Calculated properties

tetragonal Cu₂CdGeSe₄ by DFT-PBEsol -> C44 33.10 GPa, polycrystalline Poisson's ratio ν (Hill average) 0.339, v_L (polycrystal) 4.123 km/s, polycrystalline shear wave velocity 2.037 km/s, Debye temperature from elastic wave velocities 240.4 K
Sc6CoNi3Zn2 (I4mm), +1.6% biaxial strain in the (001) plane by optB86b-vdW -> calculated bandgap energy 0.00 eV
HgBiOSe (C2), fixed HgBiOS cell by DFT-r2SCAN (remark: without LO-TO splitting) -> highest Γ-point phonon frequency 465 1/cm
TlCu₂InCl₆ (R3̄) by SCAN0 -> calculated bandgap energy 3.84 eV
CrFeCoSn (F4̄3m) by PET-OMat-S (machine-learned potential) -> formation energy per atom 0.13 eV per atom
In₅PAs₄ (I4̄) by GFN1-xTB (tight binding) -> compression modulus 55 GPa
Mn3Ge (I4/mmm), +1% biaxial strain in the (100) plane, other dimensions held by DFT-r2SCAN (remark: not the ground state) -> total magnetic moment per atom 2.28 μB per atom; vs expt.: unstrained Mn3Ge (D0_22, I4/mmm): saturation moment per atom 0.23 μB (298 K, composition Mn3.4Ge)
LaRu₂P₂ (I4/mmm) by HISS -> volume per atom 17.2 A^3/atom
Mg₆ZrO₈ (Fm3̄m) by PBEsol+U+D3(BJ)-ATM -> effective mass of electrons 0.37 m₀
L21 MnFe2Ga (Fm-3m) by PET-OMat-S (machine-learned potential) (remark: not the ground state; without LO-TO splitting) -> highest Γ-point phonon frequency 269 1/cm
VZn5 (Cmmm) by DFT-r2SCAN (remark: without LO-TO splitting) -> highest Γ-point phonon frequency 269 1/cm
Hf₂CrN (P6₃/mmc) by DFT-r2SCAN (remark: not the ground state) -> density of states within about 0.2 eV of the Fermi energy 0.580 states/eV per atom, near-E_F spin polarization 22.92 %, max. atomic spin moment m_s 3.082 Bohr magnetons
SrIn₂Ag₃ (P6/mmm) by WC -> density of states within about 0.2 eV of the Fermi energy 0.454 states/eV per atom
HfTaW₂Si₂ (Fmm2) by AM05 -> volume per atom 15.3 A^3/atom
MgMnPt2 (Pmmm) by DFT-HSE06 -> formation energy per atom -0.90 eV per atom
LaAgMgAl₄ (P4/mmm) by DFT-r2SCAN -> lowest q = 0 optical phonon frequency ν_opt (minus sign if imaginary) 86.13 1/cm
Sc5In (P-62m) by DFT-PBEsol (remark: without LO-TO splitting) -> highest Γ-point phonon frequency 225 1/cm
P₄Se₃ (R3̄m) by DFT-r2SCAN (remark: doubtful: it includes the strain energy of another functional's geometry) -> formation energy per atom 0.14 eV per atom
Na2LiTlI4 (Cmmm), -0.5% biaxial strain in the (010) plane by DFT-r2SCAN -> maximum first-shell bond length around thallium 3.453 Å, strain perpendicular to the (010) plane 0.295 %
Zr₂HfNbSe₈ (C2/m), (100) plane strained biaxially by -1% by r²SCAN+rVV10 (remark: without LO-TO splitting) -> highest Γ-point phonon frequency 266 1/cm
wurtzite BN, -4.5% [112̄0] uniaxial strain, lateral dimensions fixed by DFT-r2SCAN -> E_strain 40.78 meV/atom, uniaxial stress σ (positive in tension) -50.77 GPa
Sr2AlNbO6 (Fm-3m), -0.8% uniaxial strain along [110] by r²SCAN+D3(BJ)-ATM -> lowest q = 0 optical phonon frequency ν_opt (minus sign if imaginary) 21.50 1/cm, mean clamped-ion dielectric constant 4.239, static refractive index n(0) averaged over directions 2.059
RuIn₃ (P4₂/mnm), +2.4% [110] uniaxial strain, lateral dimensions fixed by DFT-HSE06 -> calculated lowest direct bandgap 1.004 eV
chalcopyrite AgGaTe₂, -1.5% [110] uniaxial strain by evGW@r²SCAN -> calculated bandgap energy 1.33 eV; vs expt.: unstrained AgGaTe2 (chalcopyrite, I-42d): band gap 1.32 eV (direct)
Sn3GeO8 (P-4m2), +2% biaxial strain in the (110) plane by DFT-r2SCAN -> strain perpendicular to the (110) plane -2.236 %
Ga2Se5 (C2/m) by rMGGAC -> harmonic mean of the directional hole effective masses 0.469 m₀
Cs₂KIn₂I₅ (C2/m) by DFT (LDA) -> harmonic mean of the directional hole effective masses 1.685 m₀, G_VRH 6.30 GPa, Young's modulus (Voigt–Reuss–Hill average) 16.71 GPa, max. Γ phonon freq. (computed cell) 120.5 1/cm, Cs₃In₂I₅–K₃In₂I₅ mixing energy (C2/m endmembers as reference) 2.663 meV/atom, polycrystalline Poisson's ratio ν (Hill average) 0.327
MnTe (P6₃mc), fixed CdTe cell by DFT-HSE06 (remark: without LO-TO splitting) -> highest Γ-point phonon frequency 166 1/cm; vs expt.: MnTe (F-43m): highest zone-centre phonon 190 cm⁻¹ (film, 17 K, Raman scattering)
NiCu₂Al₃ (P3̄m1) by PET-OMat-S (machine-learned potential) -> volume per atom 12.7 A^3/atom
LiAgSO4 (I-4) by DFT-HSE06 -> formation energy per atom -1.53 eV per atom
tetragonal YC2 (I4/mmm), +2% biaxial strain in the (001) plane by rev-vdW-DF2 -> volume per atom 14.3 A^3/atom; vs expt.: unstrained YC2 (I4/mmm): volume 13.95 Å³/atom (diffraction)
ScV₃Ru₄ (P4/mmm) by DFT-r2SCAN (remark: doubtful: the cells may be in different spin or electronic states, so their differences needn't come from the stated change) -> formation energy per atom -0.38 eV per atom